Calculated properties

DFT (r2SCAN) gives Hg substituting for Zn (next to 6 Cu and 6 Zn) in Cu4Zn5 (space group I4/mmm) (1 in 15) a mean density of states in a window of roughly ±0.4 eV centred on EF of 0.224 states/eV per atom.

DFT (r2SCAN) predicts that ordered Cd0.2Hg0.4Zn0.4Te (space group C2, no. 5) has a calculated electronic band gap of 0.66 eV.

DFT (PBEsol) gives nickel monosulfide (NiS) (space group P42/mmc, no. 131) a volume of 15.3 A^3/atom. When NiS (R3m) is measured, the volume is 14.02 Å³/atom (diffraction).

DFT (r2SCAN) gives the (100) surface of ZrPd2Cu (space group Pmmn, no. 59) (9.1 Å thick layer) an electron work function of 4.35 eV.